Computed values

MACE-MPA-0 (machine-learned potential) gives HfZr₄N₅ (I4/m, #87) (+3.6% (100) biaxial strain) a volume of 12.7 A^3/atom. SevenNet-0 (machine-learned potential) gives Pu2C3-type yttrium sesquicarbide a volume of 14.1 A^3/atom. PET-OMat-S (machine-learned potential) predicts that AlN (aluminum nitride) (+2.4% biaxial strain parallel to (112̄0), zero out-of-plane strain) (remark: without LO-TO splitting) has a highest-frequency Γ mode without LO–TO splitting of 674 1/cm. When AlN (F-43m) is measured, the highest zone-centre phonon is 646 cm⁻¹ (film, infrared spectroscopic ellipsometry). SCAN gives Fe₂CoPd₅ (P4/mmm, #123) (+1.5% (100) biaxial strain) an electronic density of states near the Fermi level (within about 0.2 eV) of 0.454 states/eV per atom, a spin polarization around the Fermi energy of -47.09 % and a largest on-site spin moment of 3.408 Bohr magnetons. PBE0@PBE gives Ca3NAs (Pnma) a calculated smallest direct gap of 2.568 eV. r2SCAN meta-GGA predicts that ZrBeSi (P6₃/mmc, #194) (-0.75% (101̄0) biaxial strain) (remark: without LO-TO splitting) has a highest-frequency Γ mode without LO–TO splitting of 684 1/cm. DFT (PBE) gives Mg2Zn3O5 (Cm) (-1.5% biaxial strain in the (001) plane, other dimensions held) an E_strained − E_unstrained of 5.250 meV/atom and a direction-averaged in-plane stress σ_ip (positive for tension) of -4.394 GPa. DFT (PBEsol) predicts that Ta₂NbN₃ (R32, #155) (+1.6% biaxial strain parallel to (101̄0), zero out-of-plane strain) has an E_strained − E_unstrained of 14.72 meV/atom and a direction-averaged in-plane stress σ_ip (positive for tension) of 13.48 GPa. DFT (PBEsol) predicts that TiTa3NbC5 (R3m) (-3% uniaxial strain along [0001]) has a volume of 10.6 A^3/atom. SevenNet-l3i5 (machine-learned potential) predicts that hexagonal tungsten disilicide (+2.4% (0001) biaxial strain) has a volume of 14.0 A^3/atom. In the lab, unstrained WSi2 (I4/mmm) shows a volume of 13.48 Å³/atom (diffraction). DFT-LDA predicts that TiS₂ (titanium disulfide) (P3̄m1, #164) (+3% (0001) biaxial strain) (remark: without LO-TO splitting) has a highest-frequency Γ mode without LO–TO splitting of 359 1/cm. DFT-LDA gives CoSi₂ (cobalt disilicide) (Cmce, #64) a calculated E_g of 0.00 eV. r2SCAN meta-GGA gives Ga2MoO6 (P42/mnm) a Debye temperature from elastic wave velocities of 639.1 K. DFT (PBEsol) predicts that KRbCr₂O₃ (R3̄m, #166) has a calculated E_g of 0.00 eV. PBEsol+U predicts that TiO₂ (titanium dioxide) (P3₂21, #154) (uniaxial [11̄00] strain of +1.6%, laterally clamped) has a calculated E_g of 3.77 eV. Experimentally, unstrained TiO2 (phase not stated) has a band gap of 3.2 eV. TPSS predicts that TiMoN (P3m1) has an enthalpy of formation of -0.86 eV/atom. PET-MAD-S 1.6+D3(BJ) (machine-learned potential) gives lonsdaleite (C) (P63/mmc) (at 4 GPa) a volume of 5.6 A^3/atom. In experiments on C (P63/mmc) at ambient pressure, the volume is 5.56 Å³/atom (diffraction). DFT-LDA gives Fe2PtPd (Pmmm) an enthalpy of formation of -0.06 eV/atom. HSEsol predicts that m-hafnia has a calculated smallest direct gap of 5.613 eV. In the lab, it shows a smallest direct gap of 5.61 eV (monoclinic, powder, 300 K, diffuse reflectance). DFT (PBEsol) gives La4S5O (Cm) (remark: doubtful: it includes the strain energy of another functional's geometry) an enthalpy of formation of -2.45 eV/atom. HSE06@PBE gives InBAlN3 (P21) a calculated smallest direct gap of 3.776 eV. DFT (PBEsol) predicts that CrNiSe2 (P-3m1) (-0.8% uniaxial strain along [1-100]) has an a of 3.574 Å, a length of lattice vector c of 5.564 Å, a crystallographic density D_x of 7.210 g/cc, a mean NN distance of 2.476 Å, a shortest Se–neighbor distance in the first coordination shell of 2.464 Å and a maximum first-shell bond length around selenium of 2.515 Å. DFT-LDA predicts that Mg₂SbCl (P3m1, #156) has a CBM effective mass of 0.19 m0. DFT (PBEsol) gives Hg₂STe (Pmmn, #59) a volume of 23.7 A^3/atom.